Calculated properties

Q: What does DFT-PBEsol give for AlAsGaN in #156 ((0001) in-plane biaxial strain of -2.4%, no out-of-plane cell relaxation) (remark: doubtful)?
A: The average vF is 4.547 10⁵ m/s.

Task: estimate the PBE+D3(BJ) result for B4In2N3P3 in #38 (remark: doubtful).
Answer: directionally averaged hole effective mass (harmonic mean) 0.370 m₀

Q: What does PBE0@PBE give for AlAsGaSb in #160 (at 1 gigapascals)?
A: The calculated band gap is 1.54 eV.

Q: What does DFT-PBEsol give for C2Ge3Si3Sn2 in #160?
A: The mean atomic volume is 19.0 Å3/atom.

Q: What does PBE+U give for GdMoO6Sr2 in #14?
A: The E_f is -3.07 eV atom⁻¹.

Q: What does DFT (r2SCAN) give for MoSi6W2 in #21 (-1.2% (100) biaxial strain) (remark: without LO-TO splitting)?
A: The highest phonon wavenumber at q = 0 (without LO–TO splitting) is 440 cm-1.

Q: What does DFT-PBEsol give for Al2Ba3O8Sn in #8?
A: The E_f is -2.63 eV atom⁻¹.

Q: What does DFT (r2SCAN) give for Mn2O8Sr3 in #166?
A: The mean atomic volume is 13.8 Å3/atom.

Task: estimate the PET-OMAD-S (machine-learned potential) result for tetragonal indium monotelluride.
Answer: mean atomic volume 30.6 Å3/atom
In experiments on InTe (Fm-3m), the volume is 29.22 Å³/atom (diffraction).

Q: What does AM05 give for HfN3TaZr in #164?
A: The density of states within about 0.4 eV of the Fermi energy is 0.370 states/eV per atom.

Task: estimate the TPSS result for KO6Sn2Y in #123 (remark: doubtful: it includes the strain energy of another functional's geometry).
Answer: E_f -2.10 eV atom⁻¹

Task: estimate the PET-OMat-S (machine-learned potential) result for TaMn2 in P63/mmc.
Answer: mean atomic volume 13.1 Å3/atom
Experiment gives it a volume of 13.26 Å³/atom (diffraction).

Task: estimate the PET-OMat-S (machine-learned potential) result for SiGe5N8 in Pm (-1.5% biaxial strain in the (001) plane).
Answer: mean atomic volume 12.1 Å3/atom

Q: What does DFT-PBE give for Si8TaTi3 in #8?
A: The E_f is -0.50 eV atom⁻¹.

Task: estimate the LAK result for ReTa2W3 in #35 (remark: doubtful: it includes the strain energy of another functional's geometry).
Answer: E_f -0.02 eV atom⁻¹

Q: What does DFT-PBE give for an ultrathin sheet of As3Ge2P3Si4 (remark: doubtful)?
A: The ionisation energy is 5.51 eV.